{"compound": "Be2 Bi4 Ge1 Sn1", "space_group": "No. 82", "method": "PBEsol", "average DOS within approximately ±0.2 eV of the Fermi level [states/eV per atom]": 0.082}
{"compound": "SNF3", "space_group": "Pnma", "system": "at 4 GPa", "method": "HSE06+D3", "remark": "doubtful: two programs disagree under rev-vdW-DF2", "c lattice constant [Å]": 6.453, "volumetric strain [%]": -18.72}
{"compound": "Ti-Ta-Ni-Ga compound TiTaNiGa5", "space_group": "No. 123", "system": "cell parameters taken from TiTaNiAl5", "method": "WC", "total magnetic moment per atom [μB per atom]": 0.10}
{"compound": "molybdenum iron boride", "space_group": "No. 127", "system": "+0.8% equibiaxial strain in (110)", "method": "r2SCAN", "average DOS within approximately ±0.2 eV of the Fermi level [states/eV per atom]": 0.474, "near-EF spin polarization [%]": 8.75, "maximum atom-resolved spin moment [μ_B]": 2.261, "energy relative to the unstrained structure [meV per atom]": 2.472, "average of the two in-plane principal stresses (tension taken as positive) [GPa]": 4.687}
{"compound": "niobium selenide (Nb5Se4)", "space_group": "No. 87", "method": "r2SCAN", "ρ [g/cm3]": 7.595, "mean NN distance [Å]": 2.641, "cell parameter a [Å]": 9.940, "c lattice constant [Å]": 3.454, "mean first-shell distance ⟨R⟩ for the Nb site [Å]": 2.970, "experimental value": "a = 9.852 Å (298 K, powder X-ray diffraction)"}
{"compound": "Tl-Sn-Bi compound TlSnBi", "space_group": "No. 160", "method": "HSE06", "average DOS within approximately ±0.2 eV of the Fermi level [states/eV per atom]": 0.305, "mean carrier speed at the Fermi energy [10⁵ m/s]": 7.408}
{"compound": "lead zinc telluride (PbZn4Te5)", "space_group": "No. 139", "method": "HSE06", "average DOS within approximately ±0.2 eV of the Fermi level [states/eV per atom]": 0.259}
{"compound": "Hf-Ti-Mo compound Hf2TiMo9", "space_group": "No. 71", "method": "PBEsol", "atomic volume [Å^3/atom]": 16.0}
{"compound": "iron nickel zinc carbide (Fe2NiZnC)", "space_group": "No. 123", "method": "PET-OMat-S (machine-learned potential)", "lowest q = 0 optical phonon frequency ν_opt (minus sign if imaginary) [cm-1]": 142.3}
{"compound": "cesium neptunium iodide (Cs2NpI6)", "space_group": "No. 225", "method": "LDA+U", "maximum atom-resolved spin moment [μ_B]": 3.872}
{"compound": "ruthenium zirconium tungsten nitride (RuZrWN2)", "space_group": "No. 160", "method": "PBEsol", "atomic volume [Å^3/atom]": 11.8}
{"compound": "As1 Bi2 S6 Sb1 Se2", "space_group": "No. 1", "method": "TASK", "me* [m_0]": 0.93}